Simulation summary

PBE gives rutile GeO2 a computed smallest direct gap of 1.663 eV. As measured, GeO2 (P42/mnm) has a band gap of 4.6 eV (rutile, single crystal, spectroscopic ellipsometry).